Calculated properties

Task: estimate the SevenNet-0 (machine-learned potential) result for ilmenite-type ZnSiO3 [R-3].
Answer: bulk modulus 180 GPa
As measured, it has a bulk modulus of 216 GPa (powder, static compression to 12 GPa).

Q: What does PBEsol give for VSnGe [P3212]?
A: The bulk modulus is 124 GPa.